DFT results

[PBE+U] orthorhombic GdEuReC2 (gadolinium europium rhenium carbide) (space group Pnma): average volume per atom = 18 Å^3/atom
[r²SCAN] α-CuInSe2: average volume per atom = 25 Å^3/atom; vs expt.: volume = 24.24 Å³/atom (diffraction)
[vdW-DF-C09] KCdCl3 (space group Pm-3m): average volume per atom = 28 Å^3/atom
[MACE-MPA-0 (machine-learned potential)] cubic Ag4In7Sn intermetallic (space group P-43m): average volume per atom = 25 Å^3/atom